Computed values

## GaBiSe<sub>2</sub>Te (P3m1, no. 156)
mBEEF results
DOS near E<sub>F</sub> (about ±0.2 eV): 0.048 states/eV per atom

## CdSiCl6 (R-3)
PBEsol results
CBM effective mass: 0.45 m0

## CdZnSSe (P63mc), -1% biaxial strain in the (10-10) plane
PET-OMAD-S+D3(BJ) (machine-learned potential) results
strain energy: 1.365 meV per atom
mean biaxial stress (tension positive): -0.946 GPa

## tetragonal calcium titanate (I4/mcm, no. 140)
PBEsol results
mean atomic volume: 11.1 Å³/atom
experiment: volume = 11.76 Å³/atom (298 K, diffraction)

## zinc indium aluminum oxide (Zn<sub>4</sub>InAlO<sub>7</sub>) (P6<sub>3</sub>/mmc, no. 194), -0.8% [1-100] uniaxial strain
r2SCAN results
mean atomic volume: 11.5 Å³/atom

## NbSn<sub>4</sub>S<sub>8</sub>Se<sub>2</sub> (P3m1, no. 156)
rev-vdW-DF2 results
formation enthalpy: -0.57 eV per atom

## yttrium iron carbide (Y<sub>2</sub>FeC<sub>2</sub>) (C2/m, no. 12)
MS-PBEl results
remark: doubtful: it includes the strain energy of another functional's geometry
formation enthalpy: -0.29 eV per atom

## CoCu2Ni2 (I4mm)
HSE06 results
theoretical band gap E<sub>g</sub>: 0.00 eV

## PtAg2CuIn2 (P3m1)
SOGGA results
mean atomic volume: 16.7 Å³/atom

## TiNbW2Al12 (Pmmm), +1% uniaxial strain along [100]
PBEsol results
mean atomic volume: 15.2 Å³/atom

## intermetallic LaLi<sub>3</sub>Al<sub>2</sub> (P6/mmm, no. 191), +1% strain along the [11-20] axis, no transverse cell relaxation
r2SCAN results
average nearest-neighbor distance: 2.883 Å
min. Al–1NN distance: 2.860 Å
distance from Al to its farthest first-shell neighbor: 3.265 Å

## Cu3AsS4 (Amm2)
LDA results
remark: doubtful: it includes the strain energy of another functional's geometry
energy relative to the I-42m ordering: 74.02 meV per atom

## intermetallic Al<sub>2</sub>Cu<sub>3</sub> (R-3m, no. 166)
r²SCAN+rVV10 results
DOS near E<sub>F</sub> (about ±0.2 eV): 0.230 states/eV per atom

## rock-salt zinc polonide
GAM results
formation enthalpy: 0.17 eV per atom

## WSSe (P3m1, no. 156), +1.5% biaxial strain parallel to (0001)
HSE06+D3 results
CBM effective mass: 0.35 m0

## intermetallic Mn<sub>13</sub>Sn<sub>3</sub> (Pm-3m, no. 221)
PET-OMat-S (machine-learned potential) results
remark: without LO-TO splitting
highest Γ-point phonon frequency: 283 cm-1

## sodium barium beryllium fluoride (Na<sub>2</sub>BaBe<sub>2</sub>F<sub>8</sub>) (R-3m, no. 166), lattice fixed to that of Na<sub>2</sub>SrBe<sub>2</sub>F<sub>8</sub>
SG4 results
theoretical band gap E<sub>g</sub>: 7.16 eV

## HgF (I4/mmm), at 1 GPa
HSE06+D3 results
mean atomic volume: 18.5 Å³/atom
experiment: HgF (I4/mmm) at ambient pressure: volume = 18.25 Å³/atom (diffraction)

## PtNi7B4 (Cmm2)
r²SCAN+rVV10 results
remark: doubtful: it includes the strain energy of another functional's geometry
formation enthalpy: -0.26 eV per atom

## intermetallic Nb<sub>2</sub>MnIn (P4/mmm, no. 123)
MACE-MPA-0 (machine-learned potential) results
lowest optical phonon frequency at Γ (imaginary shown as negative): 76.98 cm-1

## rhodium gold germanide (Rh<sub>2</sub>AuGe) (Fm-3m, no. 225)
PBEsol results
remark: doubtful: the cell is unstable against strain in DFT
elastic tensor component C<sub>11</sub>: 246.8 GPa
elastic tensor component C<sub>12</sub>: 197.0 GPa
elastic tensor component C<sub>44</sub>: -21.92 GPa

## strontium cobalt boride (SrCo<sub>2</sub>B<sub>2</sub>) (Fddd, no. 70)
PBEsol+DMFT results
long-time d-shell moment in the paramagnet (maximum over sites): 0.051 Bohr magnetons
highest instantaneous on-site magnetic moment of the d electrons: 1.389 Bohr magnetons
mass enhancement factor: 1.186

## intermetallic RuRh<sub>3</sub>Al<sub>4</sub> (P4/mmm, no. 123)
MACE-MPA-0 (machine-learned potential) results
bulk modulus B<sub>0</sub>: 209 GPa

## intermetallic Hf<sub>5</sub>Zn (P4/mmm, no. 123)
MS-PBEl results
mean atomic volume: 20.6 Å³/atom

## BaSbO<sub>3</sub> (Pm-3m, no. 221), at p = 2 GPa
PET-OMAD-S (machine-learned potential) results
bulk modulus B<sub>0</sub>: 131 GPa

## ordered Mg<sub>0.25</sub>Hg<sub>0.25</sub>Zn<sub>0.5</sub>Te<sub>0.25</sub>Se<sub>0.75</sub> (Cc, no. 9)
PBEsol results
formation enthalpy: -0.60 eV per atom

## intermetallic Ti<sub>2</sub>W<sub>3</sub>Ni (C2, no. 5), at p = 2 GPa
PBEsol results
DOS near E<sub>F</sub> (about ±0.2 eV): 0.961 states/eV per atom

## thallium lead bromide (Tl<sub>2</sub>PbBr<sub>4</sub>) (C2/m, no. 12), -2.4% [100] uniaxial strain
mBEEF results
hole effective mass (harmonic mean over directions): 0.567 m0

## ordered As<sub>2</sub>Te<sub>1.5</sub>S<sub>1.5</sub> (Cm, no. 8), +1.2% biaxial strain parallel to (001)
r²SCAN+D3(BJ) results
mean atomic volume: 25.7 Å³/atom

## magnesium platinum boride (Mg<sub>2</sub>Pt<sub>4</sub>B) (Cmmm, no. 65), at p = 3 GPa
r2SCAN results
distance from B to its farthest first-shell neighbor: 2.092 Å
ΔV/V: -1.653 %

## Ag<sub>2</sub>ZnGeSe<sub>3</sub>Te (Cm, no. 8)
r2SCAN results
mean atomic volume: 26.2 Å³/atom

## intermetallic BaAgGa<sub>2</sub> (Cmcm, no. 63)
LDA results
remark: doubtful: it includes the strain energy of another functional's geometry
formation enthalpy: -0.36 eV per atom